Formula, Symmetry, System, Theory, Result, measured
WTiZrSnS8, "P-1, No. 2", -, DFT-HSE06, N(E) within ~0.4 eV of EF 0.242 states/eV per atom, -
LiZrSe2, "P-3m1, No. 164", -, SCAN+rVV10, N(E) within ~0.4 eV of EF 0.394 states/eV per atom, -
Y3N2, "C2/m, No. 12", -, rMS-RPBEl, N(E) within ~0.4 eV of EF 0.344 states/eV per atom, -
Y2PS, "C2/m, No. 12", -, DFT-HSE06, N(E) within ~0.4 eV of EF 0.287 states/eV per atom, -
La4AgAl, "P4/mmm, No. 123", -, BLYP, N(E) within ~0.4 eV of EF 1.246 states/eV per atom, -
η-Mn3N2, I4/mmm, -2.4% uniaxial strain along [001], PBEsol+SOC, N(E) within ~0.4 eV of EF 0.524 states/eV per atom; maximum local spin moment 3.128 μ_B; largest orbital moment magnitude on any atom 0.013 μ_B, "unstrained Mn3N2 (I4/mmm): ordered moment 3.4 μB (for Mn, 11 K, neutron powder diffraction)"
PdNi2Cd3, P4/mmm, -, vdW-DF3-opt1, N(E) within ~0.4 eV of EF 0.437 states/eV per atom, -
body-centered cubic Mo, -, -, DFT (LDA), N(E) within ~0.4 eV of EF 0.644 states/eV per atom; polycrystalline shear modulus in the Voigt-Reuss-Hill approximation 128.0 GPa; modulus of elasticity (Hill average) 335.2 GPa; elastic stiffness coefficient c11 513.1 GPa; elastic stiffness coefficient c12 182.1 GPa; elastic stiffness coefficient c44 107.7 GPa, "shear modulus 126 GPa (bcc), Young's modulus 329 GPa (bcc), C11 460 GPa (bcc), C12 172 GPa (bcc, single crystal, 300 K, adiabatic), C44 110 GPa (single crystal, 293 K, ultrasonic)"